Formula & Space group & System & Method & Remark & Highest-frequency Γ mode without LO–TO splitting [1/cm] & measured \\
\hline
trigonal zinc oxide (ZnO) & P3m1, no. 156 & (0001) in-plane biaxial strain of -1.2% & Tersoff (force field) & without LO-TO splitting & 675 & unstrained ZnO (P63mc): highest zone-centre phonon 551.7 cm⁻¹ (single crystal, 10 K, inelastic neutron scattering) \\
tetragonal BaGa2N4Si & I-42m, no. 121 & - & PBEsol & without LO-TO splitting & 802 & - \\
Mg2PbSe4 & I-42m & - & r²SCAN & without LO-TO splitting & 281 & - \\
8H-SiC & P63mc & - & PBEsol & without LO-TO splitting & 943 & SiC (3-layer polytype, F-43m): highest zone-centre phonon 795 cm⁻¹ (Raman) \\
cubic Al3BN4 & P-43m, no. 215 & external pressure of 4.5 GPa & r²SCAN & without LO-TO splitting & 801 & - \\
monoclinic Pt3S5Te & Cm, no. 8 & +1.5% [010] uniaxial strain & rVV10 & without LO-TO splitting & 327 & - \\
tetragonal Al2MgTe4 & P4/nbm, no. 125 & - & optPBE-vdW & without LO-TO splitting & 352 & - \\
Heusler AlNi2Ta & - & - & AM05 & without LO-TO splitting & 308 & - \\
hexagonal boron nitride & - & +1.5% [0001]/[1-100] shear strain & r2SCAN+rVV10 & doubtful: the differences between the cells may be largely numerical noise or rounding; without LO-TO splitting & 1371 & unstrained BN (hexagonal layered (h-BN), P63/mmc): highest zone-centre phonon 1365 cm⁻¹ (powder, Raman spectroscopy) \\
tetragonal CuRu3V2 & P4/mmm, no. 123 & - & PBEsol & without LO-TO splitting & 321 & - \\
cubic AlCaF6 & Fm-3m, no. 225 & +1.5% [111] uniaxial strain & r²SCAN & without LO-TO splitting & 599 & - \\
orthorhombic Ga5P4Sb & Imm2, no. 44 & ε_biax = +1% in the (100) plane, all other strains zero & PET-MAD-S 1.6 (machine-learned potential) & without LO-TO splitting & 364 & - \\
tetragonal AsTe & I4/mmm, no. 139 & - & rVV10 & without LO-TO splitting & 204 & - \\
trigonal C3Ge2Mo & P3m1, no. 156 & keeping the MoSi2C3 lattice & PBEsol & without LO-TO splitting & 811 & - \\
tetragonal Nb2Pt & I4/mcm, no. 140 & (001) in-plane biaxial strain of +0.8% & HSE06 & without LO-TO splitting & 276 & - \\
double perovskite AgCs2F6K & - & - & r²SCAN & doubtful: the cells may be in different spin or electronic states, so their differences needn't come from the stated change; without LO-TO splitting & 449 & - \\
monoclinic GePb4Sn3 & P2, no. 3 & - & LDA & without LO-TO splitting & 195 & - \\
monoclinic MgS4W & P2/c, no. 13 & (100) in-plane biaxial strain of -1.5% & r²SCAN & without LO-TO splitting & 460 & - \\
rhombohedral F6GeIr & R-3, no. 148 & - & r²SCAN & without LO-TO splitting & 488 & - \\
orthorhombic CdMg2Se5Zn2 & Imm2, no. 44 & - & PBEsol & without LO-TO splitting & 333 & - \\
hexagonal AlHfTi6 & P-6m2, no. 187 & (0001) in-plane biaxial strain of +0.5% & PET-OMat-S (machine-learned potential) & without LO-TO splitting & 246 & - \\
tetragonal BeGe2MgP4 & I-4, no. 82 & (110) in-plane biaxial strain of +1% & PET-OMAD-S (machine-learned potential) & without LO-TO splitting & 528 & - \\
In3NPAs & Imm2 & - & PET-OMAD-S (machine-learned potential) & without LO-TO splitting & 398 & - \\
monoclinic Ag3AlGa2O6 & C2/m, no. 12 & - & r²SCAN & without LO-TO splitting & 684 & - \\